r²SCAN predicts that the Cu-Au-Al compound Cu₂Au₆Al in Fmmm has an abs. cross section per particle volume (small sphere in water, 400–700 nm) of 27 μm²/μm³ and an abs. cross section per particle volume (small sphere in water, 700–1350 nm) of 1.6 μm²/μm³.
r²SCAN predicts that CaCu3Al2 in Cmmm has an abs. cross section per particle volume (small sphere in water, 400–700 nm) of 25 μm²/μm³ and an abs. cross section per particle volume (small sphere in water, 700–1350 nm) of 4.3 μm²/μm³.
r²SCAN gives BaSc2As2O in P4/mmm a modulus of rigidity of 43.2 GPa, an elastic modulus of 106 GPa, a Poisson ratio (ν) of 0.23, a calculated density of 4.93 g cm⁻³, a bulk modulus (K) of 58.8 GPa and a universal anisotropy index A^U of 1.5.
r²SCAN predicts that niobium nitride (Nb₂N₃) in Pnma has a modulus of rigidity of 150 GPa, an elastic modulus of 390 GPa, a Poisson ratio (ν) of 0.30, a calculated density of 7.57 g cm⁻³, a bulk modulus (K) of 325 GPa and a universal anisotropy index A^U of 0.64. In the lab, it shows a bulk modulus of 300 GPa (compression in a diamond anvil cell).
r²SCAN predicts that lithium strontium manganese nitride (Li₃SrMnN₃) in R-3 has an energy separation to the next valence band of the same spin of 0.01 eV.
r²SCAN predicts that the Y-Zr-Zn compound Y₂ZrZn₃ in P-3m1 has a modulus of rigidity of 34.1 GPa, an elastic modulus of 89.0 GPa, a Poisson ratio (ν) of 0.30, a calculated density of 6.09 g cm⁻³, a bulk modulus (K) of 75.6 GPa and a universal anisotropy index A^U of 1.7.
r2SCAN+rVV10 predicts that copper indium antimonide (CuIn₆Sb₂) in P-62m has a ΔH_f of 0.03 eV/atom.
r²SCAN gives V4WRu5 in P4/mmm a 3d-projected local density of states at the Fermi level per eV per vanadium atom of 1.43, a 5d-projected local density of states at the Fermi level per eV per tungsten atom of 0.58 and a 4d-projected local density of states at the Fermi level per eV per ruthenium atom of 0.62.
r²SCAN gives the Mg-Au-Ga compound Mg₂AuGa₂ in C2/m an imaginary part of the dielectric constant due to interband transitions at 0.5 eV of 83, an imaginary part of the dielectric constant due to interband transitions at 0.75 eV of 52, an imaginary part of the dielectric constant due to interband transitions at 1 eV of 32, an imaginary part of the dielectric constant due to interband transitions at 1.25 eV of 28, an imaginary part of the dielectric constant due to interband transitions at 1.5 eV of 26 and an imaginary part of the dielectric constant due to interband transitions at 2 eV of 23.
HSE06 predicts that Ra2YCu2CoO7 in Pmmm has a calculated band gap E_g of 1.69 eV.
r²SCAN predicts that the Sc-Ga compound Sc₅Ga₄ in C2/m has a C44 of 78.0 GPa, a C55 of 48.4 GPa, a C66 of 63.7 GPa, a C15 of -9.6 GPa, a C25 of 6.6 GPa and a C35 of -16.4 GPa.
r2SCAN+U gives Sr2NbMoO6 in P21/c a C44 of 77.0 GPa, a C55 of 74.0 GPa, a C66 of 102 GPa, a C15 of 2.0 GPa, a C25 of 3.9 GPa and a C35 of -6.6 GPa.
r²SCAN gives the Ba-Pt-In compound BaPt₂In in R-3m a ρλ along the worst axis of 68.7 ×10⁻¹⁶ Ω m².
r2SCAN+rVV10 predicts that rubidium iron plutonium selenide (RbFePuSe₃) in P2₁/m has a nearest-neighbour bond length d(Fe–Se) of 2.42 angstrom, a nearest-neighbour bond length d(Pu–Se) of 2.88 angstrom and a nearest-neighbour bond length d(Rb–Se) of 3.42 angstrom.
r²SCAN gives PSTi₂ in R3m a volume per atom of 15.4 Å3/atom.
r²SCAN gives the La-Pd-Al compound La₂Pd₄Al₅ in Fmmm a nearest-neighbour bond length d(Pd–Al) of 2.52 angstrom and a nearest-neighbour bond length d(La–Pd) of 3.16 angstrom.